Crystal & Space group & Case & observed & Functional & Calculated band gap [eV] \\
\hline
AsIn₆P₃Sb₂ & P3m1 & +2% uniaxial strain along [0001], other dimensions held & - & M06-HF & 4.04 \\
AsRuSe & P2₁/c & - & - & DFT-HSE06 & 1.32 \\
Pt5PdS12 & C2/m & +1.6% uniaxial strain along [100], other dimensions held & - & TASK & 1.03 \\
Ba2Ir4In3Ga & P-4m2 & - & - & TM & 0.00 \\
O₆TeY₂ & I-42m & - & - & GW (G₀W₀@r2SCAN) & 4.85 \\
Hg₄Mg₂SSe₅ & P3m1 & -1% biaxial strain in the (0001) plane & - & PBEsol+D3(BJ) & 0.00 \\
C5H6N2O5 & P-1 & - & - & GW (G₀W₀@r2SCAN) & 5.22 \\
Sc₂SeSi & R-3m & - & - & HSEsol+SOC & 0.00 \\
AsCuNa₂O₄ & P1 & on the lattice of Ag2CuAsO4 & - & DFT-HSE06 & 2.20 \\
GaTaO₄ (gallium tantalum oxide) & P1 & - & GaTaO4 (P2/c): band gap 4.61 eV (powder, diffuse reflectance) & r2SCAN+rVV10 & 3.51 \\
intermetallic TaRhCoZn & I-4m2 & - & - & DFT-HSE06 & 0.00 \\
CaYSe₂ (calcium yttrium selenide) & P4/mmm & - & - & DFT-HSE06 & 0.00 \\
BaZrPbO5 & C2/c & +0.5% biaxial strain in the (100) plane & - & DFT-r2SCAN & 1.58 \\
PdS₂Se₂W & C2/m & - & - & DFT-HSE06 & 0.00 \\
ZrSnPt₂Se₈ (zirconium tin platinum selenide) & Pm & - & - & PBE0 & 1.87 \\
CMn₂N₂O₂ & C2/m & - & - & mTASK & 0.00 \\
intermetallic SrCa₂Pd₉ & R-3m & - & - & WC & 0.00 \\
BaZnSi (barium zinc silicide) & P6₃/mmc & - & - & DFT-HSE06 & 0.00 \\
Ti3Ni2Al & P4/mmm & - & - & TM & 0.00 \\
Cd2Zn5Se7 & R3m & - & - & mBJ & 2.21 \\
Ti3TaCo4Ga4 & Pmm2 & - & - & HISS & 0.00 \\
C5H8Te3 & C2/c & - & - & TASK & 1.40 \\
C₃FeS₆Ta₆ & C2/m & - & - & MN12-SX & 0.00 \\
Co₃GeSi & Cmcm & spins alternating (100) planes & - & DFT-PBEsol & 0.00 \\
TaRh5 & Cmmm & -0.5% biaxial strain in the (010) plane & - & DFT-r2SCAN & 0.00 \\
intermetallic Ag₃Zn & Pm-3m & on the lattice of Ag3Hg & - & WC & 0.00 \\
W₂MoSe₆ (tungsten molybdenum selenide) & P-6m2 & - & - & sX-LDA & 1.29 \\
hexagonal La2O2S & P-3m1 & - & - & DFT-PBEsol & 2.97 \\
VB₃ (vanadium boride) & R-3m & - & - & DFT-PBEsol & 0.00 \\
BMnPb & P2₁/m & spins parallel & - & HSE12s & 0.00 \\
LuGaCl₆ (lutetium gallium chloride) & C2 & - & - & HSE06+D3 & 5.07 \\
SnCu2SbBi2 & Cm & on the lattice of SnAu2SbBi2 & - & DFT-PBEsol & 0.00 \\